First-principles data

Ba2NbSnO6 (space group P4/mmm) (+1.5% biaxial strain in the (001) plane) was studied in DFT (PBE), where its lattice constant a equals 4.265 Å, its lattice constant c equals 8.403 Å, its density equals 6.327 g/cm³, its mean distance to the nearest neighbour equals 2.249 Å, its shortest distance from Nb to its first shell of neighbours equals 1.951 Å and its longest distance from Nb to its first shell of neighbours equals 2.132 Å.
As measured, Bi2O2Se (I4/mmm) has a = 3.88, c = 12.16 Å (tetragonal layered). Bi2O2Se (space group I4/mmm) was studied in DFT (PBEsol), where its lattice constant a equals 3.874 Å, its lattice constant c equals 12.15 Å, its density equals 9.634 g/cm³, its mean distance to the nearest neighbour equals 2.504 Å, its shortest distance from O to its first shell of neighbours equals 2.315 Å and its longest distance from O to its first shell of neighbours equals 2.315 Å.
Within DFT (PBEsol), orthorhombic WTa (space group Cmmm) is found to have a lattice constant a of 3.204 Å, a lattice constant b of 4.563 Å, a lattice constant c of 4.514 Å, a density of 18.36 g/cm³, a mean distance to the nearest neighbour of 2.768 Å and a shortest distance from Ta to its first shell of neighbours of 2.768 Å.
Within DFT (PBE), trigonal ordered InAs0.5Sb0.5 (space group P3m1) (uniaxially strained by -1.5% along [0001]) is found to have a lattice constant a of 4.526 Å, a lattice constant c of 7.312 Å, a density of 5.459 g/cm³, a mean distance to the nearest neighbour of 2.715 Å, a shortest distance from As to its first shell of neighbours of 2.663 Å and a longest distance from As to its first shell of neighbours of 2.729 Å.
orthorhombic SnGe3SSe3 (space group Pmm2) (external pressure of 2 GPa) was studied in DFT (PBEsol), where its lattice constant a equals 3.903 Å, its lattice constant b equals 5.584 Å, its lattice constant c equals 7.937 Å, its density equals 5.813 g/cm³, its mean distance to the nearest neighbour equals 2.674 Å and its shortest distance from Se to its first shell of neighbours equals 2.638 Å.
Within DFT-LDA, monoclinic Ag2Li (space group P2/m) (uniaxially strained by +1% along [010]) is found to have a lattice constant a of 4.651 Å, a lattice constant b of 2.886 Å, a lattice constant c of 6.809 Å, a density of 8.217 g/cm³, a mean distance to the nearest neighbour of 2.658 Å and a shortest distance from Li to its first shell of neighbours of 2.631 Å.
Within DFT (PBEsol), monoclinic Ti2ZrPb3O9 (space group Pm) ((010) in-plane biaxial strain of +3%) is found to have a lattice constant a of 5.961 Å, a lattice constant b of 3.879 Å, a lattice constant c of 9.204 Å, a density of 7.710 g/cm³, a mean distance to the nearest neighbour of 2.016 Å and a shortest distance from Ti to its first shell of neighbours of 1.736 Å.
Nb2ZrMoO8 (space group Pmm2) (-1.5% uniaxial strain along [010]) was studied in DFT (PBEsol), where its lattice constant a equals 3.468 Å, its lattice constant b equals 3.543 Å, its lattice constant c equals 9.902 Å, its density equals 6.838 g/cm³, its mean distance to the nearest neighbour equals 2.088 Å and its shortest distance from O to its first shell of neighbours equals 2.048 Å.
tetragonal GaGeSbSe4 (space group I-4m2) (external pressure of 6 GPa) was studied in DFT-LDA, where its lattice constant a equals 5.351 Å, its lattice constant c equals 10.29 Å, its density equals 6.534 g/cm³, its mean distance to the nearest neighbour equals 2.602 Å, its shortest distance from Ge to its first shell of neighbours equals 2.634 Å and its longest distance from Ge to its first shell of neighbours equals 2.681 Å.
Within DFT (PBEsol), Ge2Si9C (space group P3m1) is found to have a lattice constant a of 3.750 Å, a lattice constant c of 18.68 Å, a density of 2.993 g/cm³, a mean distance to the nearest neighbour of 2.252 Å, a shortest distance from Si to its first shell of neighbours of 1.921 Å and a longest distance from Si to its first shell of neighbours of 2.425 Å.
Within DFT (PBE), monoclinic ordered Mg0.375Zn0.625O (space group Pm) is found to have a lattice constant a of 5.582 Å, a lattice constant b of 6.580 Å, a lattice constant c of 5.605 Å, a density of 4.258 g/cm³, a mean distance to the nearest neighbour of 1.969 Å and a β of the conventional cell of 90.09 °.
orthorhombic MoTi4CN4 (space group Imm2) (uniaxially strained by +2.25% along [010]) was studied in DFT (PBE), where its lattice constant a equals 3.003 Å, its lattice constant b equals 4.366 Å, its lattice constant c equals 15.15 Å, its density equals 5.944 g/cm³, its mean distance to the nearest neighbour equals 2.121 Å and its shortest distance from Mo to its first shell of neighbours equals 2.158 Å.
monoclinic Hg2CdTe3 (space group C2) (uniaxially strained by -1.5% along [100]) was studied in DFT (PBE), where its lattice constant a equals 7.785 Å, its lattice constant b equals 5.003 Å, its lattice constant c equals 10.60 Å, its density equals 7.240 g/cm³, its mean distance to the nearest neighbour equals 2.737 Å and its shortest distance from Te to its first shell of neighbours equals 2.714 Å.
tetragonal ordered In0.5Ga0.5N (space group P-4m2) ((001) in-plane biaxial strain of -2%) was studied in DFT (PBE), where its lattice constant a equals 3.312 Å, its lattice constant c equals 4.949 Å, its density equals 6.500 g/cm³, its mean distance to the nearest neighbour equals 2.028 Å, its shortest distance from Ga to its first shell of neighbours equals 1.985 Å and its longest distance from Ga to its first shell of neighbours equals 1.985 Å.
orthorhombic MoWV2Te8 (space group Pmm2) ((010) in-plane biaxial strain of -0.75%) was studied in rev-vdW-DF2, where its lattice constant a equals 3.534 Å, its lattice constant b equals 13.64 Å, its lattice constant c equals 6.130 Å, its density equals 7.878 g/cm³, its mean distance to the nearest neighbour equals 2.688 Å and its shortest distance from Te to its first shell of neighbours equals 2.673 Å.
tetragonal LaMg7 (space group P4/mmm) was studied in DFT (PBEsol), where its lattice constant a equals 4.969 Å, its lattice constant c equals 7.967 Å, its density equals 2.608 g/cm³, its mean distance to the nearest neighbour equals 3.139 Å, its shortest distance from La to its first shell of neighbours equals 3.282 Å and its longest distance from La to its first shell of neighbours equals 3.514 Å.
An ultrathin sheet of NbLuS6 (uniaxially strained in-plane by -1.5%, normal to a shortest lattice vector) was studied in DFT (PBEsol), where its lattice constant a equals 3.441 Å, its lattice constant b equals 4.968 Å, its mean distance to the nearest neighbour equals 2.308 Å, its height between the outermost atoms equals 6.160 Å, its shortest distance from Nb to its first shell of neighbours equals 2.494 Å and its longest distance from Nb to its first shell of neighbours equals 2.612 Å.
Within DFT (PBE), rhombohedral CuNi2Co (space group R3m) (uniaxially strained by +1.2% along [11-20]) is found to have a lattice constant a of 2.496 Å, a lattice constant c of 24.68 Å, a density of 8.904 g/cm³, a mean distance to the nearest neighbour of 2.477 Å, a shortest distance from Ni to its first shell of neighbours of 2.458 Å and a longest distance from Ni to its first shell of neighbours of 2.539 Å.
Within DFT (PBEsol), tetragonal AlIrRuTi (space group P4mm) ((110) in-plane biaxial strain of +3.6%) is found to have a lattice constant a of 3.054 Å, a lattice constant c of 6.198 Å, a density of 10.59 g/cm³, a mean distance to the nearest neighbour of 2.583 Å, a shortest distance from Ti to its first shell of neighbours of 2.561 Å and a longest distance from Ti to its first shell of neighbours of 3.189 Å.
Within DFT (PBE), Zr3RuFe (space group P63/m) is found to have a lattice constant a of 6.900 Å and a lattice constant c of 4.745 Å.
Experiment gives TaN (WC type, P-6m2) a = 2.933, c = 2.864 Å (formed under pressure). Experiment gives TaN (hexagonal) at ambient pressure a density of 13.7 g/cm³ (298 K). θ-tantalum nitride (space group P-6m2) (external pressure of 3 GPa) was studied in DFT (PBEsol), where its lattice constant a equals 2.918 Å, its lattice constant c equals 2.867 Å, its density equals 15.32 g/cm³, its mean distance to the nearest neighbour equals 2.212 Å, its shortest distance from Ta to its first shell of neighbours equals 2.212 Å and its longest distance from Ta to its first shell of neighbours equals 2.212 Å.
rhombohedral Mg2BVO6 (space group R3) (uniaxially strained by -3% along [11-20]) was studied in DFT (PBEsol), where its lattice constant a equals 4.814 Å, its lattice constant c equals 14.31 Å, its density equals 3.657 g/cm³, its mean distance to the nearest neighbour equals 1.638 Å, its shortest distance from V to its first shell of neighbours equals 1.693 Å and its longest distance from V to its first shell of neighbours equals 1.696 Å.
orthorhombic GaTlPAs (space group Pmm2) ((001) in-plane biaxial strain of +1.5%) was studied in DFT (PBEsol), where its lattice constant a equals 4.142 Å, its lattice constant b equals 4.184 Å, its lattice constant c equals 5.792 Å, its density equals 6.285 g/cm³, its mean distance to the nearest neighbour equals 2.480 Å and its shortest distance from Tl to its first shell of neighbours equals 2.597 Å.
Within DFT (PBE), HfCSi (space group Fdd2) (at 1.5 GPa) is found to have a lattice constant a of 5.704 Å, a lattice constant c of 8.194 Å, a density of 8.724 g/cm³ and a mean distance to the nearest neighbour of 2.025 Å.
Within PBE+U, monoclinic CoCdK2F6 (space group C2) is found to have a lattice constant a of 6.082 Å, a lattice constant b of 6.080 Å, a lattice constant c of 8.630 Å and a β of the conventional cell of 90.20 °.
Within DFT (PBEsol), rhombohedral Cu2PF (space group R-3m) (external pressure of 4 GPa) is found to have a lattice constant a of 2.952 Å, a lattice constant c of 18.62 Å, a density of 6.277 g/cm³, a mean distance to the nearest neighbour of 2.304 Å, a shortest distance from P to its first shell of neighbours of 2.304 Å and a longest distance from P to its first shell of neighbours of 2.304 Å.
Within PBE+D3(BJ), tetragonal SrK4Se2F2 (space group P4/mmm) (uniaxially strained by +2.4% along [001]) is found to have a lattice constant a of 4.703 Å, a lattice constant c of 14.98 Å, a density of 2.206 g/cm³, a mean distance to the nearest neighbour of 2.766 Å, a shortest distance from K to its first shell of neighbours of 2.518 Å and a longest distance from K to its first shell of neighbours of 2.518 Å.
Experimentally, AgBr (Fm-3m) has a = 5.77 Å (fcc) and a density of 6473 kg/m³, or 6.473 g/cm³ (cubic, 293 K). rock-salt silver bromide (space group Fm-3m) was studied in r2SCAN meta-GGA, where its lattice constant a equals 5.783 Å, its density equals 6.447 g/cm³, its mean distance to the nearest neighbour equals 2.892 Å, its shortest distance from Ag to its first shell of neighbours equals 2.892 Å and its longest distance from Ag to its first shell of neighbours equals 2.892 Å.
rhombohedral ordered InP0.875As0.125 (space group R3) (uniaxially strained by -2.4% along [0001]) was studied in r2SCAN meta-GGA, where its lattice constant a equals 10.33 Å, its lattice constant c equals 12.25 Å, its density equals 5.324 g/cm³, its mean distance to the nearest neighbour equals 2.534 Å, its shortest distance from As to its first shell of neighbours equals 2.588 Å and its longest distance from As to its first shell of neighbours equals 2.677 Å.
In experiments on Rb2TiCl6 (Fm-3m), a = 9.94 Å (K2PtCl6 type (J1_1)) and the density is 2.92 g/cm³ (298 K). K2PtCl6-type rubidium hexachlorotitanate was studied in DFT (PBEsol), where its lattice constant a equals 9.868 Å, its density equals 2.982 g/cm³ and its mean distance to the nearest neighbour equals 2.595 Å.
orthorhombic Al3NiPtMo (space group Amm2) (uniaxially strained by +1.2% along [100]) was studied in r2SCAN meta-GGA, where its lattice constant a equals 3.522 Å, its lattice constant b equals 3.892 Å, its lattice constant c equals 12.13 Å, its density equals 8.604 g/cm³, its mean distance to the nearest neighbour equals 2.607 Å and its shortest distance from Mo to its first shell of neighbours equals 2.624 Å.
Within DFT (PBE), monoclinic Zr2N2O (space group P21/m) ((001) in-plane biaxial strain of -3%) is found to have a lattice constant a of 4.192 Å, a lattice constant b of 3.373 Å, a lattice constant c of 8.970 Å, a density of 5.999 g/cm³, a mean distance to the nearest neighbour of 2.059 Å and a shortest distance from Zr to its first shell of neighbours of 1.994 Å.